PET-MAD-S 1.6 (machine-learned potential) run on Ru3SiGe4 in No. 156 finished: E_f = 0.07 eV per atom
rVV10 run on Ga2B2N3As in No. 25 (remark: without LO-TO splitting) finished: highest Γ-point phonon frequency = 1043 cm⁻¹
GW (G0W0 from PBEsol) run on MgZnO2 in R-3m, -1.5% biaxial strain in the (0001) plane finished: theoretical minimum direct band gap = 5.104 eV; vs experiment: MgZnO2 (alloy, P63mc): band gap 4.5 eV (film)
DFT (PBE) run on WSnO5 in No. 6 finished: volume = 13.8 Å^3/atom
DFT (PBE) run on Cr3P in No. 121, -1% (110) biaxial strain finished: lattice parameter a = 9.034 Å, length of lattice vector c = 4.440 Å, density = 6.856 g/cm^3, mean NN distance = 2.287 Å, smallest first-neighbour distance of chromium = 2.244 Å, maximum distance from Cr to its first-shell neighbors = 2.954 Å; vs experiment: unstrained Cr3P (I-4): density 6.51 g/cm³ (X-ray)
DFT (PBE) run on MoLa2N2O2 in No. 187, under an applied pressure of 2.5 GPa finished: net spin moment = 0.15 μB per atom
HSE06@PBE run on zinc-blende InP in F-43m, -4.5% biaxial strain in the (001) plane, other dimensions held finished: theoretical E_g = 1.60 eV; vs experiment: unstrained InP (zincblende, F-43m): band gap 1.34 eV (300 K)
Stillinger-Weber (force field) run on 8H-ZnS in P63mc, +0.75% uniaxial strain along [0001] finished: E_strained − E_unstrained = 0.241 meV atom⁻¹, uniaxial stress σ (positive in tension) = 0.534 GPa